[r2SCAN] Cr2GeC MAX phase: isotropic shear modulus = 82.6 GPa, isotropic Young's modulus = 191 GPa, isotropic Poisson's ratio = 0.158, elastic constant C12 = 75.7 GPa, elastic constant C13 = 23.6 GPa, elastic constant C33 = 186 GPa; vs experimental value: shear modulus = 80 GPa (211 MAX phase), Young's modulus = 245 GPa, Poisson's ratio = 0.29 (ultrasound)
[RPBE] tetragonal Ni3P: isotropic shear modulus = 53.5 GPa, isotropic Young's modulus = 147 GPa, isotropic Poisson's ratio = 0.369, elastic constant C11 = 241 GPa, elastic constant C12 = 165 GPa, elastic constant C13 = 153 GPa
[AM05] c-BP: isotropic shear modulus = 164 GPa, isotropic Young's modulus = 371 GPa, isotropic Poisson's ratio = 0.132, elastic constant C11 = 346 GPa, elastic constant C12 = 79.4 GPa, elastic constant C13 = 79.4 GPa; vs experimental value: shear modulus = 136 GPa, Young's modulus = 324 GPa, Poisson's ratio = 0.19, C11 = 315 GPa (293 K), C12 = 100 GPa (293 K)
[BEEF-vdW] FeAl2O4 spinel: isotropic shear modulus = 79.1 GPa, isotropic Young's modulus = 208 GPa, isotropic Poisson's ratio = 0.312, elastic constant C11 = 248 GPa, elastic constant C12 = 151 GPa, elastic constant C13 = 151 GPa; vs experimental value: shear modulus = 84.5 GPa (hercynite, spinel, single crystal, 298 K), Poisson's ratio = 0.324 (spinel, 298 K, Hill average from single-crystal constants, ultrasonic pulse), C11 = 266 GPa (hercynite, spinel, single crystal, 298 K), C12 = 182.5 GPa (hercynite, spinel, single crystal, 298 K)
[revTPSS] NdB6 [Pm-3m]: isotropic shear modulus = 115 GPa, isotropic Young's modulus = 284 GPa, isotropic Poisson's ratio = 0.237, elastic constant C11 = 481 GPa, elastic constant C12 = 29.9 GPa, elastic constant C13 = 29.9 GPa; vs experimental value: C11 = 469 GPa (single crystal, 200 K, ultrasonic), C12 = 73 GPa (single crystal, 200 K, ultrasonic)